Formula & Symmetry & Case & Theory & Remark & Result & expt. \\
\hline
fcc Rh(001) slab & - & 11.5 Å thick layer & WC & doubtful: it includes the strain energy of another functional's geometry & surface energy 2.8 J/m2 & - \\
orthorhombic manganese iron germanide Mn$_{3}$Fe$_{3}$Ge$_{2}$ & Amm2, no. 38 & neutral C interstitial, 32-atom host supercell & DFT (PBE) & - & density of states within about 0.4 eV of the Fermi level 0.912 states/eV per atom; spin polarisation near the Fermi level -1.38 %; net spin moment of the cell 41.48 μB; largest spin moment on one atom 2.031 μB & - \\
rhombohedral In$_{7}$PAs$_{6}$ & R3, no. 146 & Pb at the In position (site 1 of 3), 1 in every 14 substituted & r2SCAN+rVV10 & doubtful & net spin moment of the cell 0.358 μB; largest spin moment on one atom 0.042 μB & - \\
Pt2CuAl6 & P-3m1 & - & DFT (PBE) & without LO-TO splitting & highest zone-center phonon frequency 290 cm-1 & - \\
ZrGe & - & (10-10) film, about 10 Å thick, with Al for the outermost Ge & DFT (PBEsol) & - & work function 3.8 eV & - \\
3R-WS2 & R3m & sheet, 1 layer & SCAN & - & ionization energy 5.9 eV & WS2 (R3m): ionisation energy = 5.74 eV (film, 1 layer) \\
hexagonal MoSeTe & P6$_{3}$mc, no. 186 & isolated sheet, 3L & DFT (PBE) & doubtful & ionization energy 5.5 eV & - \\
InGa2ScO6 & Cm & - & DFT (PBE) & - & volume 12 Å³/atom & - \\
ZrTa2C3 & P-3m1 & Ti substituting for Zr, 1 in 4 & r2SCAN meta-GGA & - & density of states within about 0.4 eV of the Fermi level 0.295 states/eV per atom & - \\
monoclinic SnGeSb$_{2}$Te$_{5}$(010) slab & Cm, no. 8 & 6.1 Å thick layer & DFT (PBEsol) & - & electron affinity 3.8 eV & - \\
HfWO4 & Cmmm & (010) surface, 14.0 Å film & DFT-LDA & - & work function 3.9 eV & - \\
orthorhombic Nb-W-Mo compound NbWMo(010) slab & Fmm2, no. 42 & 11.3 Å thick layer & DFT (PBE) & - & density of states within about 0.2 eV of the Fermi level 0.798 states/eV per atom & - \\